LDA gives Mg2SnS4 (I-42m) (+1.2% biaxial strain in the (100) plane) a cell volume per atom of 24.0 Å³ per atom.
SevenNet-l3i5 (machine-learned potential) predicts that Hf2Ti2Al3 (P6/mmm, No. 191) has a cell volume per atom of 18.1 Å³ per atom.
r2SCAN+D3(BJ) predicts that HfClI3 (P63mc, No. 186) (remark: doubtful: two programs disagree under rev-vdW-DF2) has a cell volume per atom of 44.6 Å³ per atom.
HSE gives SrPbH2O2ClBr (P3m1, No. 156) (-0.8% axial strain in the [11-20] direction) a cell volume per atom of 19.6 Å³ per atom.
PET-OMat-S+D3(BJ) (machine-learned potential) predicts that C6H4F8N2O6 (P-1) (+0.8% biaxial strain in the (100) plane) has a cell volume per atom of 11.5 Å³ per atom. Experiment gives unstrained C6H4F8N2O6 (P-1) a volume of 11.69 Å³/atom (293 K, diffraction).
r²SCAN predicts that Sn4C2TeSe (P-6m2) has a cell volume per atom of 20.3 Å³ per atom.
PET-MAD-S 1.6 (machine-learned potential) gives Ba6CaAu (I4/mmm, No. 139) a cell volume per atom of 50.5 Å³ per atom.
GGA-PBEsol gives AgVI4 (C2, No. 5) a cell volume per atom of 37.8 Å³ per atom.
rVV10 gives Zr3Rh2Ga4 (P-6, No. 174) (at a pressure of 4 GPa) a cell volume per atom of 17.3 Å³ per atom.
GGA-PBEsol predicts that Co5Ni3Pt2 (Amm2, No. 38) has a cell volume per atom of 11.5 Å³ per atom.
r²SCAN gives CaTiH4 (R-3m, No. 166) a cell volume per atom of 9.4 Å³ per atom.
MS-B86bl gives CsTaCl6 (F-43m) a cell volume per atom of 44.0 Å³ per atom.
HSE predicts that Pb2Sn2HgS5 (Cm) has a cell volume per atom of 26.0 Å³ per atom.
r2SCAN+D3(BJ) predicts that VWS3Se (P3m1, No. 156) has a cell volume per atom of 18.3 Å³ per atom.
PET-MAD-S 1.6 (machine-learned potential) gives Cr5B3 (I4/mcm, No. 140) (under biaxial strain of -1.5% in the (001) plane) a cell volume per atom of 8.8 Å³ per atom. Measurements on unstrained Cr5B3 (I4/mcm) find a volume of 9.18 Å³/atom (diffraction).
TM gives SiO2 (P1) a cell volume per atom of 17.0 Å³ per atom. As measured, it has a volume of 14.74 Å³/atom (diffraction).
CHGNet 0.3.0 (machine-learned potential) gives PdPt5 (C2/m) (-0.75% uniaxial strain along [010]) a cell volume per atom of 15.6 Å³ per atom.
HSE predicts that Ta2NbMo3 (R-3m, No. 166) has a cell volume per atom of 17.2 Å³ per atom.
r²SCAN predicts that SrLaCu2In12 (I4/mmm, No. 139) has a cell volume per atom of 25.5 Å³ per atom.
PBEsol+SOC gives molybdenum phosphide (MoP) (P-6m2, No. 187) (under biaxial strain of +2% in the (11-20) plane) a cell volume per atom of 14.5 Å³ per atom. As measured, unstrained MoP (P-6m2) has a volume of 14.35 Å³/atom (diffraction).
r²SCAN gives Ag8Al2P (C2/m) a cell volume per atom of 17.7 Å³ per atom.
PET-OMat-S (machine-learned potential) gives CoPtPd2 (I-4m2) a cell volume per atom of 14.4 Å³ per atom.
GFN1-xTB (tight binding) predicts that NiCo3Si8 (Cmmm, No. 65) (under biaxial strain of -1.6% in the (001) plane) has a cell volume per atom of 13.7 Å³ per atom.
HSE predicts that lead tetroxide (Pb3O4) (Pbam, No. 55) (-0.5% axial strain in the [100] direction) has a cell volume per atom of 17.4 Å³ per atom. Measurements on unstrained Pb3O4 (P42/mbc) find a volume of 18.20 Å³/atom (293 K, diffraction).